Task: estimate the HSE06@PBE result for orthorhombic HfO₄Sn (No. 65) (+2.4% uniaxial strain along [100], other dimensions held).
Answer: theoretical smallest direct gap 3.926 eV

Task: estimate the LDA result for tetragonal BaInKP₂ (No. 115).
Answer: cell volume per atom 36 Å3/atom

Measurements on unstrained Si (diamond, Fd-3m) find a smallest direct gap of 3.4 eV (approximate).
Task: estimate the r²SCAN result for hexagonal diamond silicon (-1.5% biaxial strain in the (0001) plane).
Answer: theoretical smallest direct gap 1.659 eV

Q: What does PBE+D3(BJ) give for orthorhombic B₂NSb (No. 38)?
A: The cell volume per atom is 14 Å3/atom.

Task: estimate the PBEsol result for rhombohedral As₄Ga₅P₂Sb (No. 146) (on the lattice of Ga5AlP2As4).
Answer: average nearest-neighbor distance ⟨d_NN⟩ 2.376 angstrom and ⟨d⟩ from the Sb site to its 4 NNs 2.671 angstrom

Q: What does LAK give for tetragonal GaSi (No. 119)?
A: The formation energy per atom is 0.5 eV atom⁻¹.

Q: What does PBE+U give for monoclinic Fe₂O₇Ti₂ (No. 12)?
A: The highest spin magnetic moment among all atomic sites is 4.290 Bohr magnetons.

Task: estimate the GFN1-xTB (tight binding) result for hexagonal AlB₃N₄ (No. 187) (at 6 GPa).
Answer: cell volume per atom 9 Å3/atom

When CdSe (P63mc) is measured, the volume is 28.05 Å³/atom (diffraction).
Q: What does PBE give for wurtzite cadmium selenide?
A: The cell volume per atom is 30 Å3/atom.

Task: estimate the Stillinger-Weber (force field) result for monoclinic Cd₅HgS₃Se₃ (No. 8).
Answer: bulk modulus B 58 GPa

Q: What does PET-MAD-S 1.6 (machine-learned potential) give for trigonal Al₅GaSb₆ (No. 157)?
A: The cell volume per atom is 29 Å3/atom.

Experimentally, Ca2GeO4 (Pnma) has a volume of 14.46 Å³/atom (295 K, diffraction).
Q: What does PBE+D3(BJ) give for monoclinic calcium orthogermanate (No. 14)?
A: The cell volume per atom is 14 Å3/atom.

Task: estimate the r²SCAN result for WMo2 (P-3m1).
Answer: cell volume per atom 16 Å3/atom

Q: What does GW (G₀W₀@PBE) give for trigonal Ga₃InSe₄ (No. 156)?
A: The theoretical smallest direct gap is 1.475 eV.

Experimentally, WO3 (P21/c) has a band gap of 2.8 eV (n-type).
Task: estimate the PBE result for WO3 (Pm-3m) (+3% uniaxial strain along [111]).
Answer: theoretical bandgap 0.6 eV

Q: What does PBEsol give for tetragonal CNTi₂ (No. 123) (+2% uniaxial strain along [100], other dimensions held)?
A: The N(E_F) is 0.316 states/eV per atom, the Fermi velocity averaged over the Fermi surface is 6.004 10⁵ m/s, the energy relative to the unstrained structure is 6.295 meV/atom and the σ (uniaxial, tension positive) is 10.50 GPa.

Task: estimate the MACE-MPA-0 (machine-learned potential) result for tetragonal CoNiSi₂W₈ (No. 89) (-4.5% biaxial strain in the (001) plane).
Answer: energy relative to the unstrained structure 103.8 meV/atom and average in-plane stress (tensile positive) -27.57 GPa

Task: estimate the vdW-DF result for trigonal iron(II) iodide (No. 164).
Answer: magnetic moment per atom 1.3 μB/atom

Q: What does MACE-MPA-0 (machine-learned potential) give for hexagonal S₃TeTi₄ (No. 187)?
A: The cell volume per atom is 16 Å3/atom.

Q: What does PET-MAD-S 1.6 (machine-learned potential) give for Sn5S2Te3 (I4/mmm)?
A: The cell volume per atom is 30 Å3/atom.

Task: estimate the SevenNet-l3i5 (machine-learned potential) result for TiCuBi (P63/mmc) (remark: doubtful: it relaxed to a cell whose proportions differ from the given one's by over 8%).
Answer: minimum optical phonon frequency ω_min at the Γ point (imaginary modes negative) -53.14 1/cm

Q: What does PBE give for cubic FeNi₄Se₈Y (No. 216) (at 6 GPa)?
A: The cell volume per atom is 19 Å3/atom.

Task: estimate the r²SCAN result for a sheet of TiSnS4.
Answer: valence band maximum below the vacuum level 6.6 eV

Q: What does PBEsol give for AuCuAl4 (Cccm) (+2.4% uniaxial strain along [100], other dimensions held)?
A: The electronic DOS in a window of about ±0.4 eV centered on the Fermi energy is 0.360 states/eV per atom, the energy relative to the unstrained structure is 4.374 meV/atom and the σ (uniaxial, tension positive) is 3.404 GPa.